C22H8S6 (P-1): theory against experiment

Volume: lab: 12.17 Å³/atom (298 K, diffraction) | calculated: rVV10 11.95 Å³/atom; PBEsol+D3(BJ) 11.26 Å³/atom; HSE06+D3 12.51 Å³/atom; r2SCAN+D3(BJ) 11.92 Å³/atom